Computed values

Compound	Space group	System	Functional	V/N [Å³ per atom]	expt.
ordered Si1.5Ge0.5C	P3m1	-	DFT (LDA)	12.7	-
ZnSnO2	P21/m	-	PBE+D3(BJ)	15.1	-
intermetallic Ni3Ga	Pm-3m	-	RPBE	11.8	-
R8 Ge	R-3	+0.8% biaxial strain in the (0001) plane	Tersoff (force field)	22.3	unstrained Ge (Fd-3m): volume 22.64 Å³/atom (298 K, diffraction)
ordered Mg0.25Hg0.5Zn0.25O	Pmmm	-	DFT-PBE	13.0	-
MgZn3Se4	P3m1	-	DFT-PBE	24.3	-
ZrIr4In	F-43m	-	DFT (LDA)	16.2	-
Sn2CGe	P3m1	uniaxially strained by +1% along [0001]	PET-OMat-S (machine-learned potential)	22.9	-
sodium bismuth sulfide (NaBiS2)	I41/amd	uniaxially strained by +2.4% along [100]	DFT (LDA)	22.6	-
tantalum vanadium oxide (TaVO5)	P21/m	-	DFT (r2SCAN)	12.9	TaVO5 (Pnma): volume 16.19 Å³/atom (diffraction)
CdHgZn2S4	P3m1	at 2 GPa	Stillinger-Weber (force field)	21.7	-
cubic spinel CuRh2O4	-	-	DFT-PBEsol	10.9	CuRh2O4 (I41/amd): volume 10.76 Å³/atom (295 K, diffraction)
magnesium chromium nickel boride (Mg2CrNi5B2)	P4/mbm	-	DFT-PBE	11.2	-
ferroelectric LiNbO3	R3c	-0.5% biaxial strain in the (10-10) plane	DFT (LDA)	10.1	unstrained LiNbO3 (R3c): volume 10.62 Å³/atom (293 K, diffraction)
fcc copper	-	-	DFT-PBE	12.2	volume 11.81 Å³/atom (diffraction)
cubic strontium titanate	-	-1% isotropic strain within the (001) plane	DFT-PBE	12.1	unstrained SrTiO3 (Pm-3m): volume 11.91 Å³/atom (diffraction)